DFT results

Formula; Symmetry; System; Theory; Remark; Result; observed
Ag2NiFe; P4mm; -; optPBE-vdW; -; calculated band gap 0.0 eV; -
AgPd2La2; Cmmm; (001)-plane biaxial strain: -3%; r2SCAN-L; -; density of states within about 0.2 eV of the Fermi level 0.719 states/eV per atom; -
Cu3BeTe4; P-43m; -; GGA-PBEsol; -; formation energy -0.1 eV per atom; -
SnRaH6; R-3; -; r²SCAN; -; "elastic constant C13 4.29 GPa; elastic constant C33 111.8 GPa; elastic constant C44 8.85 GPa; Poisson's ratio (Hill average) 0.237; longitudinal speed of sound in a polycrystal 3.133 km/s; transverse speed of sound in a polycrystal 1.840 km/s"; -
Na2H2Te; C2/c; -; r²SCAN; -; bulk modulus 20 GPa; -
In5As2P2Sb; P1; P1 ordering, 56% unlike pairs; r²SCAN; -; energy relative to the P1 order with 67% unlike pairs 1.473 meV/atom; -
GeBr2; P-3m1; -; rev-vdW-DF2; -; volume 29 Å³ per atom; GeBr2 (P21/c): volume 30.49 Å³/atom (diffraction)
Zn5Ag; Cmmm; -0.75% strain applied along the [010] axis; vdW-DF-cx; -; density of states within about 0.2 eV of the Fermi level 0.289 states/eV per atom; -
C15 Al2Pu; -; -; MACE-MPA-0 (machine-learned potential); not the ground state; "longitudinal speed of sound in a polycrystal 4.186 km/s; transverse speed of sound in a polycrystal 2.378 km/s; elastic Debye temperature 289.8 K"; -
Zn2Hg2CdS5; R3m; -; Stillinger-Weber (force field); -; "shear modulus (Hill average) 31.43 GPa; Young's modulus (Hill average) 83.46 GPa; elastic constant C11 128.1 GPa; elastic constant C12 59.32 GPa; elastic constant C13 55.89 GPa; elastic constant C33 129.0 GPa"; -
ZnCu2GeTe4; Aem2; -; r²SCAN; -; volume 27 Å³ per atom; -
In8Zn; I4/mmm; -; MS-B86bl; doubtful: it includes the strain energy of another functional's geometry; formation energy 0.0 eV per atom; -